First-principles data

HSE predicts that IrRh3 in Pmmm has a computed band-gap energy of 0.00 eV. GGA-PBEsol gives Al3BP3As in Pmm2, No. 25 (biaxial ε∥ = +0.75%, (001) plane) (remark: without LO-TO splitting) a top zone-centre optical mode of 635 1/cm. HSE gives BaNi2Cd in R-3m, No. 166 a lowest optical phonon frequency at Γ (imaginary shown as negative) of 51.66 1/cm. RS-DDH gives zinc-blende GaN in F-43m (-2% biaxial strain in the (110) plane) a computed band-gap energy of 3.20 eV. As measured, unstrained GaN (cubic, F-43m) has a band gap of 3.23 eV (300 K). HSE predicts that Zn2Al in Cmmm, No. 65 has a lowest optical phonon frequency at Γ (imaginary shown as negative) of 85.97 1/cm. r²SCAN gives Pt5Cd in Cmmm, No. 65 an E_form of -0.17 eV per atom. PBEsol+DMFT predicts that VCu3 in Pm-3m, No. 221 has a long-time d-shell moment in the paramagnet (maximum over sites) of 3.010 μB and an instantaneous d-shell moment (maximum over sites) of 3.272 μB. HSE06+D3(BJ) gives Sb4S3SeTe2 in R3m (+1.8% shear strain between [11-20] and [1-100]) a computed band-gap energy of 0.31 eV. LDA gives BClBrI in P21/m, No. 11 a reciprocal of the direction-averaged inverse hole effective mass of 1.842 m_e, a Hill shear modulus of 4.00 GPa, an E_Hill of 10.65 GPa and a Poisson's ratio νH in the Hill approximation of 0.331. WC predicts that rock-salt sodium bromide in Fm-3m, No. 225 ([110]–[001] shear strain: +3.38%) has a computed band-gap energy of 3.98 eV. Experiment gives unstrained NaBr (Fm-3m) a band gap of 7.1 eV. PBEsol+SOC gives Ta2MnFeRu4 in I4/mmm (remark: doubtful: the cell and its end members may not have kept one structure) an alloy formation enthalpy from the P4/mmm parent compounds TaMnRu2 and TaFeRu2 of 23.37 meV/atom. GGA-PBEsol predicts that LuZr3N4 in Pm-3m has a computed band-gap energy of 0.00 eV. TPSS gives Al3N2P in P3m1, No. 156 a DOS within ~0.2 eV of EF of 0.114 states/eV per atom. HSE predicts that Sr3Ti2ZrO9 in P-3m1, No. 164 (biaxial ε∥ = +2.4%, (0001) plane) has a computed band-gap energy of 3.48 eV. GGA-PBEsol gives BeZn3S2Se2 in Pm a K0 of 73 GPa. GGA-PBEsol predicts that Cd6S5Se in P3m1, No. 156 has a volume of 25.2 Å³/atom. HSE predicts that Cd2SnSiP4 in I-4 (+2.4% biaxial strain in the (110) plane) has a computed band-gap energy of 1.66 eV. GGA-PBEsol predicts that PdSnTe2 in R-3m has a second-order elastic constant C13 of 61.77 GPa, a second-order elastic constant C33 of 92.57 GPa, a second-order elastic constant C44 of 51.07 GPa, an intraband plasma frequency ωp (isotropic average) of 6.950 eV, an in-plane Drude plasma frequency of 6.732 eV and a bare c-axis plasma frequency ωp,c of 7.366 eV. HSE predicts that Ta4GaGeC2 in P-6m2 has a computed band-gap energy of 0.00 eV. rVV10 predicts that Sn2P2Te5 in P-3m1, No. 164 has a lowest optical phonon frequency at Γ (imaginary shown as negative) of -95.70 1/cm. HSE12s+SOC gives Ta4Co3 in P6/mmm, No. 191 a DOS within ~0.2 eV of EF of 0.621 states/eV per atom. r²SCAN+rVV10 gives NiCo4 in I4/m, No. 87 a volume of 10.6 Å³/atom. DSH gives CsKTe in P4/nmm, No. 129 a computed band-gap energy of 3.63 eV. GGA-PBEsol gives NbV3Ni2 in Fmm2, No. 42 a DOS within ~0.2 eV of EF of 1.211 states/eV per atom, a Hill shear modulus of 73.49 GPa, an E_Hill of 197.6 GPa, a Poisson's ratio νH in the Hill approximation of 0.344, a polycrystalline longitudinal sound velocity of 6.359 km s⁻¹ and a polycrystalline shear wave velocity of 3.098 km s⁻¹.